Computed values

## wurtzite gallium(III) phosphide [P63mc]
DFT-LDA results
calculated minimum direct band gap: 1.216 eV
observed: GaP (P63mc): band gap = 2.19 eV (nanostructure, film, 10 K, photoluminescence excitation)

## BeZnS2 [P3m1]
r2SCAN meta-GGA results
calculated minimum direct band gap: 3.832 eV

## tungsten telluride (WTe2) [R3m]
HSE06@PBE results
calculated minimum direct band gap: 1.495 eV

## cubic zinc(II) selenide, at 0.5 GPa
GW (G0W0 from PBEsol) results
calculated minimum direct band gap: 2.368 eV
observed: ZnSe (cubic, F-43m) at ambient pressure: band gap = 2.8 eV